Q: What does r²SCAN give for rock-salt lanthanum monotelluride?
A: The B0 is 58 GPa.
As measured, it has a bulk modulus of 55 GPa.

Task: estimate the PET-OMat-S (machine-learned potential) result for hcp elemental silver ((0001) plane strained biaxially by -3%, remaining dimensions unchanged).
Answer: energy difference ΔE with respect to the unstrained lattice 21.80 meV/atom and mean biaxial stress (tension positive) -7.402 GPa

Task: estimate the PET-MAD-S 1.6 (machine-learned potential) result for rutile stannic oxide.
Answer: softest optical mode frequency at q = 0 (negative if unstable) 115.7 1/cm

Q: What does PBE0@PBE give for orthorhombic Pt₃Ta₂Se₈ (Pbam, #55) (ε_biax = -1% in the (001) plane)?
A: The calculated bandgap is 1.9 eV.

Task: estimate the LDA result for Co2As (P4/nmm).
Answer: DOS within ~0.2 eV of EF 1.355 states/eV per atom, spin polarization around the Fermi energy -59.28 % and largest atomic spin magnetic moment 0.613 Bohr magnetons

Q: What does GGA-PBEsol give for tetragonal AlNbO₄ (aluminium niobate) (P4̄2₁m, #113)?
A: The average volume per atom is 11 Å3/atom.

Task: estimate the GGA-PBE result for monoclinic Zn₂As₂O₇ (zinc pyroarsenate) (C2/m, #12) (ε_biax = +1.5% in the (100) plane).
Answer: average volume per atom 13 Å3/atom
In experiments on unstrained Zn2As2O7 (C2/c), the volume is 12.13 Å³/atom (240 K, diffraction).

Q: What does SevenNet-0+D3(BJ) (machine-learned potential) give for monoclinic HfTi₂VO₈ (Cm, #8) (ε_biax = +3% in the (001) plane)?
A: The average volume per atom is 13 Å3/atom.

Q: What does LDA (VWN) give for trigonal ordered InSe₀.₅S₀.₅ (P3̄m1, #164)?
A: The calculated smallest direct gap is 0.333 eV.

Q: What does GGA-PBE give for orthorhombic ScTaNb₂Mn₂ (Imm2, #44) (ε_biax = -3% in the (001) plane)?
A: The calculated bandgap is 0.0 eV.

Q: What does LDA give for monoclinic H₂CdTiO₄ (Pm, #6)?
A: The average volume per atom is 9 Å3/atom.

Q: What does LDA give for hexagonal nickel(II) selenide (P6₃/mmc, #194) (ε_biax = +1% in the (112̄0) plane)?
A: The strain component in the direction normal to (112̄0) is -1.206 %.

Task: estimate the r²SCAN+D3(BJ) result for rhombohedral ordered CdI₁.₅Cl₀.₅ (R3̄m, #166) (ε_biax = +1.6% in the (0001) plane).
Answer: calculated smallest direct gap 2.303 eV

Task: estimate the GGA-PBEsol result for orthorhombic FeB (iron monoboride) (Pnma, #62).
Answer: density of states at the Fermi level 0.818 states/eV per atom, spin polarization around the Fermi energy -80.24 % and largest atomic spin magnetic moment 1.125 Bohr magnetons
Measurements on FeB (Pnma) find an ordered moment of 1.1 μB (for Fe, 4 K, magnetisation).

Task: estimate the MACE-MPA-0 (machine-learned potential) result for tetragonal ordered MgZr₀.₅Ti₀.₅O₃ (P4/mmm, #123).
Answer: GH 65.04 GPa, E_Hill 174.0 GPa, elastic stiffness c11 262.6 GPa, elastic stiffness c12 173.5 GPa, elastic stiffness c13 103.2 GPa and elastic stiffness c33 321.1 GPa

Task: estimate the LDA result for BaZrAg2Sb4 (P4mm).
Answer: calculated bandgap 0.0 eV

Task: estimate the PET-MAD-S 1.6 (machine-learned potential) result for β-tin(IV) nitride (P6₃/m, #176).
Answer: average volume per atom 17 Å3/atom

Q: What does r²SCAN give for trigonal Cd₃Be₃S₅Se (P3m1, #156) (uniaxial [0001] strain of +1%)?
A: The average Poisson strain is -0.302 %.

Q: What does GGA-PBEsol give for cubic Ru (ruthenium metal) (Fm3̄m, #225)?
A: The average volume per atom is 13 Å3/atom.
Experimentally, Ru (P63/mmc) has a volume of 13.55 Å³/atom (diffraction).

Q: What does GGA-PBE give for ScN (P63/mmc) (-1.5% biaxial strain in the (0001) plane)?
A: The me* is 0.36 m_e.

Q: What does MACE-MPA-0 (machine-learned potential) give for trigonal ordered MnZn₀.₅Hg₀.₅Sb₂ (P3̄m1, #164) (remark: not the ground state)?
A: The softest optical mode frequency at q = 0 (negative if unstable) is 18.62 1/cm.

Q: What does GGA-PBE give for Sc4Sb2O (I4/mmm)?
A: The DOS within ~0.2 eV of EF is 0.680 states/eV per atom.

Q: What does LDA give for a 2D form of ordered WS₁.₅Se₀.₅ (uniaxial strain of -1.5% parallel to the shortest primitive vector)?
A: The mh* (harmonic average over directions) is 0.438 m_e, the energy difference ΔE with respect to the unstrained lattice is 3.298 meV/atom and the in-plane uniaxial stress (+ tensile, − compressive) is -2.363 N/m.

Q: What does GGA-PBEsol give for cubic IrSi (iridium monosilicide) (Pm3̄m, #221)?
A: The formation enthalpy is -0.3 eV per atom.
Measurements on IrSi (Pnma) find a formation enthalpy of -127.6 kJ/mol, or -0.6612 eV/atom (powder, high-temperature mixing calorimetry).

Q: What does GGA-PBE give for monoclinic TiVGeSi₃ (C2, #5) (uniaxial [100] strain of -1.2%)?
A: The length of lattice vector a is 4.702 Å, the lattice constant b is 8.252 Å, the c lattice constant is 4.878 Å, the density is 5.117 g/cm3, the avg. NN distance rNN is 2.525 Å and the shortest center-to-vertex distance in the Ti coordination polyhedron is 2.539 Å.

Q: What does PET-OMat-S (machine-learned potential) give for rhombohedral Ta₄CrC₅ (R3̄m, #166) (ε_biax = -0.5% in the (101̄0) plane)?
A: The average volume per atom is 11 Å3/atom.

Task: estimate the PW91 result for trigonal GeSiCSn (P3m1, #156).
Answer: DOS within ~0.2 eV of EF 0.067 states/eV per atom

Q: What does PBE+D3(BJ) give for trigonal TiSnS₄ (P3m1, #156) (ε_biax = +1% in the (0001) plane)?
A: The energy difference ΔE with respect to the unstrained lattice is 1.867 meV/atom and the mean biaxial stress (tension positive) is 1.552 GPa.

Q: What does GGA-PBEsol give for a 2D form of ordered Mo₀.₅W₀.₅S₂?
A: The electron affinity (EA) is 4.0 eV.

Task: estimate the LDA result for orthorhombic Cs₂Se₃ (Cmc2₁, #36).
Answer: calculated bandgap 0.6 eV

Q: What does CHGNet 0.3.0 (machine-learned potential) give for rhombohedral HfVCSi (R3m, #160)?
A: The average volume per atom is 14 Å3/atom.

Task: estimate the PET-MAD-S 1.6 (machine-learned potential) result for hexagonal HfNbN₂ (P6̄m2, #187) (P = 10 GPa).
Answer: average volume per atom 11 Å3/atom